Calculated properties

r2SCAN+D3(BJ)-ATM run on MoN (molybdenum mononitride) in No. 194, (101̄0) slab, 9.8 Å film finished: surface energy σ = 2.43 J/m^2
HSE06 run on YSc2AlN4 in C2/m, (010) surface, 8.0 Å film finished: calculated band gap = 1.80 eV
GGA-PBEsol run on Au3CuSn4 in C2/m finished: lattice parameter along the a axis = 13.04 angstrom, lattice parameter b = 4.302 angstrom, unit-cell edge length c = 7.413 angstrom, mass density = 10.93 g/cm^3, average nearest-neighbor distance ⟨d_NN⟩ = 2.711 angstrom, interaxial angle β in the conventional cell = 124.4 deg
optB88-vdW run on Zr3NbMo2N6 in Cm finished: density of states N(E) averaged over approximately E_F ± 0.4 eV = 0.291 states/eV per atom
GGA-PBEsol run on InBAs₂ in No. 156, neutral As vacancy defect (3-fold site), 36-atom cell finished: density of states N(E) averaged over approximately E_F ± 0.4 eV = 0.203 states/eV per atom
GGA-PBE run on CGeSi₆ in No. 156, P substitutional on Ge, 1 in 4 finished: density of states N(E) averaged over approximately E_F ± 0.4 eV = 0.134 states/eV per atom
LDA run on Co₂NiGe₂ in No. 156, neutral B interstitial, 30-atom cell finished: largest host-atom relaxation distance = 2.103 angstrom
LDA run on ZrPtSi in F-43m, (110) surface, 4.3 Å film (remark: doubtful: it includes the strain energy of another functional's geometry) finished: surface energy σ = 2.32 J/m^2
PET-OMat-S+D3(BJ) (machine-learned potential) run on Al6P4AsSb in Cm, Si substituting for P (site 2 of 4), 1 in 12 finished: substitutional energy = 2.04 eV
GGA-PBEsol run on AuCuTe(010) surface in No. 63, 4.4 Å film finished: density of states N(E) averaged over approximately E_F ± 0.2 eV = 0.326 states/eV per atom
LDA run on ordered Cd₀.₆Zn₀.₄S₀.₆Se₀.₄(112̄0) surface in No. 160, 6.1 Å film finished: ionization potential = 6.05 eV
GGA-PBE run on ordered Ga₀.₈Al₀.₂As in No. 160 finished: lattice parameter along the a axis = 4.077 angstrom, unit-cell edge length c = 49.84 angstrom
LDA run on ordered In₀.₅Ga₀.₅Se₀.₅Te₀.₅ in No. 160, As substitutional on Se, under -2.4% of biaxial strain in the (0001) plane (on the ordered crystal's own axes), 1 in 7 finished: calculated widest DOS gap near the Fermi level E_F = 0.361 eV, calculated ε(lowest unoccupied) − ε(highest occupied) = 0.000 eV
GGA-PBE run on Pb2SSe in R-3m, (11-20) surface, 8.6 Å film finished: ionization potential = 4.70 eV
GGA-PBEsol run on HfTa₄C₅ (tetratantalum hafnium pentacarbide) in No. 12 finished: calculated band gap = 0.00 eV
SevenNet-l3i5 (machine-learned potential) run on La2Al2I in P63/mmc, neutral La-on-Al antisite, 30-atom cell, from the pure elements finished: defect formation enthalpy ΔH_f = 2.08 eV
LDA run on ordered Sn₀.₂₅Si₀.₂₅Ge₀.₅ in No. 160, neutral antisite Ge on the Sn sublattice (site 2 of 2), 32-atom cell finished: density of states N(E) averaged over approximately E_F ± 0.4 eV = 0.075 states/eV per atom
optB88-vdW run on BeI₂ (beryllium iodide) in No. 15, Cu substitutional on Be, 1 in 10 (remark: doubtful: it includes the strain energy of another functional's geometry) finished: substitutional energy = 1.58 eV
GGA-PBEsol run on TiNbCN in R3m, Mn substituting for Ti, 1 in 7 finished: density of states N(E) averaged over approximately E_F ± 0.4 eV = 0.396 states/eV per atom, spin polarisation in the vicinity of the Fermi level = 1.74 %, net magnetic moment of the simulation cell (spin only) = 0.915 Bohr magnetons, maximum local spin moment = 0.798 Bohr magnetons
GGA-PBEsol run on NiRuSi in No. 6 finished: density of states N(E) averaged over approximately E_F ± 0.4 eV = 0.709 states/eV per atom
PW91 run on CuAl₂, slab cut parallel to the (101) plane, about 10 Å thick, with Ir for the outermost Cu finished: calculated band gap = 0.00 eV
GGA-PBE run on FeCoNi in I4mm finished: volume per atom = 11.2 Å³/atom
MACE-MPA-0 (machine-learned potential) run on ordered SrHf₀.₅Zr₀.₅O₃ in No. 12 finished: transverse acoustic velocity v_T in polycrystalline form = 3.633 km/s, Debye temperature from elastic wave velocities = 497.3 K
GGA-PBE run on pyrite-type magnesium ditelluride finished: lattice parameter along the a axis = 7.105 angstrom [expt.: a = 7.025 Å (diffraction)]